Computed values

| formula | symmetry | measured | functional | average volume per atom [Å3/atom] |
|---|---|---|---|---|
| strontium oxide SrO₂ | I4/mmm | volume 13.76 Å³/atom (diffraction) | SCAN | 14 |